| compound | symmetry | system | functional | remark | result | observed |
|---|---|---|---|---|---|---|
| β-BMn | - | - | LDA | - | net moment 0.8 μB/atom | saturation moment per atom = 0.915 μB (FeB type) |
| tin platinum selenide (Sn$_{3}$PtSe$_{8}$) | No. 164 | - | LDA | doubtful: it relaxed to a cell whose proportions differ from the given one's by over 8% | calculated gap between filled and empty levels 0.000 eV | - |
| copper oxide (CuO) | No. 131 | Li substituting for Cu, 1-in-16 replacement | PBE | - | density of states within about 0.4 eV of the Fermi level 0.541 states/eV per atom | - |
| ordered Cd$_{0.6}$Hg$_{0.4}$S$_{0.8}$Se$_{0.2}$ (11$\bar{2}$0) | No. 160 | 6.4 Å thick layer | r2SCAN | doubtful: it includes the strain energy of another functional's geometry | surface energy 0.4 J/m2 | - |
| intermetallic W$_{2}$Ag (001) | No. 69 | 13.9 Å thick layer | PBEsol | - | surface energy 4.1 J/m2 | - |
| ordered Hg$_{0.25}$Zn$_{0.75}$S | No. 115 | +1.2% biaxial strain in the (001) plane, indexed on the ordered cell | HSE06@PBE | - | calculated widest gap near the Fermi level 2.265 eV; calculated gap between filled and empty levels 2.265 eV | - |
| intermetallic TiMo$_{2}$ | No. 69 | - | LDA | - | density of states within about 0.2 eV of the Fermi level 1.033 states/eV per atom; mean Fermi velocity 4.719 10⁵ m/s | - |
| Cd$_{6}$SeTe$_{5}$ | No. 157 | - | Stillinger-Weber (force field) | without LO-TO splitting | top optical phonon 229 cm-1 | - |
| intermetallic Ag$_{2}$NiSn | No. 129 | neutral vacancy on the Ag sublattice (13-fold site), 32 atoms per supercell, pure elements as reference | PET-MAD-S 1.6 (machine-learned potential) | - | defect formation energy 0.5 eV | - |
| nickel oxide (NiO$_{2}$) | - | neutral vacancy on the O sublattice in a sheet, biaxial strain ε$_{∥}$ = -1.5%, cell size 36 atoms | PBEsol | - | calculated widest gap near the Fermi level 0.846 eV; calculated gap between filled and empty levels 0.846 eV | - |
| intermetallic RuRh$_{2}$Al$_{3}$ | No. 164 | - | PBE | - | energy of formation -1.0 eV/atom | - |
| fcc H$_{2}$Nb | - | neutral vacancy on the Nb sublattice, calculated in a cell of 48 atoms | r2SCAN | - | density of states within about 0.4 eV of the Fermi level 0.349 states/eV per atom | - |
| orthorhombic NiSi (100) | No. 62 | 10.4 Å thick layer | LDA (VWN) | - | density of states within about 0.2 eV of the Fermi level 0.401 states/eV per atom | - |
| cobalt cadmium arsenide (CoCdAs) | No. 129 | (100) facet, 6.0 Å thick layer | PBE | - | work function 4.3 eV | - |
| C$_{3}$PbSi$_{2}$ (100) | No. 44 | 4.9 Å thick layer | PBE | - | mean distance to the nearest neighbour 1.834 Å; distance between the film's outermost nuclei 3.886 Å; shortest distance between two atoms 1.561 Å | - |
| indium gallium aluminum arsenide (InGaAlAs$_{3}$) | No. 186 | (10$\bar{1}$0) facet, 10.6 Å thick layer | r2SCAN | - | mean distance to the nearest neighbour 2.468 Å; distance between the film's outermost nuclei 9.220 Å; shortest distance between two atoms 2.358 Å | - |
| magnesium zinc sulfide (Mg$_{6}$ZnS$_{7}$) | No. 166 | neutral vacancy on the S sublattice (site 3 of 4), calculated in a cell of 42 atoms | r2SCAN+D3(BJ) | - | calculated widest gap near the Fermi level 1.012 eV; calculated gap between filled and empty levels 0.772 eV | - |
| sodium lithium gallium hydride (NaLiGaH$_{2}$) | - | (110)-oriented film, approximately 8 Å thick, indexed in the unit cell of the ordered structure | rev-vdW-DF2 | - | work function 2.4 eV | - |
| intermetallic PdNi (11$\bar{2}$0) | No. 166 | 8.1 Å thick layer | PBEsol | - | work function 4.5 eV | - |
| rock-salt MgTe (110) | - | 16.7 Å thick layer | PBEsol | - | electron affinity 4.3 eV | - |
| nickel hydride (NiH) | No. 225 | (110) facet, 15.8 Å thick layer | PBE | - | work function 4.5 eV | - |
| CrGeMoSi (001) | No. 4 | 4.8 Å thick layer | PBE | - | mean distance to the nearest neighbour 2.437 Å; distance between the film's outermost nuclei 3.041 Å; shortest distance between two atoms 2.399 Å | - |
| ordered AgBiSe$_{1.75}$S$_{0.25}$ | No. 160 | neutral Se on the Bi site (next to 1 S and 5 Se), 32 atoms per supercell, pure elements as reference | PET-MAD-S 1.6 (machine-learned potential) | - | defect formation energy 1.6 eV | - |
| BrNa$_{4}$P | No. 166 | Te substituting for Br, 1-in-4 replacement | PBEsol | - | substitution energy 1.0 eV | - |
| zirconium tin telluride (ZrSnTe$_{4}$) | No. 10 | neutral Sn on the Te site (next to 2 Sn and 1 Zr), 24 atoms per supercell, pure elements as reference | PET-OMAD-S (machine-learned potential) | doubtful: it includes the strain energy of another functional's geometry | defect formation energy 0.4 eV | - |
| Ge2InSbTe5 | P3m1 | - | PBE | - | density of states within about 0.4 eV of the Fermi level 0.315 states/eV per atom | - |
| rock-salt HfN | - | - | LDA | - | volume 11 Å³/atom | volume = 11.53 Å³/atom (diffraction) |
| ordered Ba$_{0.5}$Sr$_{0.5}$Zr$_{0.5}$Ti$_{0.5}$O$_{3}$ | No. 216 | - | PBEsol+U | - | elastic Debye temperature 587.1 K | - |
| SnGe | P63/mmc | - | PBEsol | - | lattice constant a 3.863 Å; lattice constant c 7.230 Å; density 6.801 g/cm³; mean distance to the nearest neighbour 2.871 Å; shortest distance between two atoms 2.871 Å | - |
| ordered Cd$_{0.6}$Hg$_{0.2}$Zn$_{0.2}$Se | No. 8 | - | PBEsol | doubtful: the gap is so narrow that the bands may be inverted | mean electron mass 0.03 m_e | - |
| zinc indium sulfide (Zn$_{3}$In$_{2}$S$_{6}$) | No. 156 | neutral vacancy on the Zn sublattice (site 3 of 3), 33 atoms per supercell, pure elements as reference | PBE+D3(BJ) | - | defect formation energy 2.4 eV | - |
| intermetallic Mn$_{3}$Sn | No. 194 | - | LDA | doubtful | density of states within about 0.2 eV of the Fermi level 1.154 states/eV per atom; spin polarisation near the Fermi level 24.89 % | - |